CdSiN2 in I-42d, at 6 GPa; PET-OMAD-S+D3(BJ) (machine-learned potential); wavenumber of the lowest-lying optical phonon at the Brillouin zone centre (negative if imaginary) 103.6 cm⁻¹; average κ_L at 300 K 28.48 W m-1 K-1; lattice contribution to the thermal conductivity normal to the c axis at 300 K 30.05 W m-1 K-1; c-axis lattice thermal conductivity at 300 K 25.35 W m-1 K-1; directionally averaged lattice thermal conductivity at 300 K without isotope scattering 30.44 W m-1 K-1
trigonal ZnCaFr₂I₆ in P3̄m1; DFT (PBEsol); wavenumber of the lowest-lying optical phonon at the Brillouin zone centre (negative if imaginary) 20.17 cm⁻¹; average electronic part of the relative permittivity 4.152; n_∞ (orientational average) 2.038; linear birefringence (e-ray index minus o-ray index) 0.002
r-BN; r²SCAN+rVV10; wavenumber of the lowest-lying optical phonon at the Brillouin zone centre (negative if imaginary) 761.8 cm⁻¹; average κ_L at 300 K 265.3 W m-1 K-1; lattice contribution to the thermal conductivity normal to the c axis at 300 K 392.9 W m-1 K-1; directionally averaged lattice thermal conductivity at 300 K without isotope scattering 328.2 W m-1 K-1; vs measured: BN (P63/mmc): thermal conductivity 390 W/(m K) (polycrystal, in the basal plane, 295 K, steady state); BN (cubic, F-43m): thermal conductivity 748 W/(m K) (300 K)
monoclinic SnCoSi in P2₁/m; SevenNet-0 (machine-learned potential); wavenumber of the lowest-lying optical phonon at the Brillouin zone centre (negative if imaginary) 69.31 cm⁻¹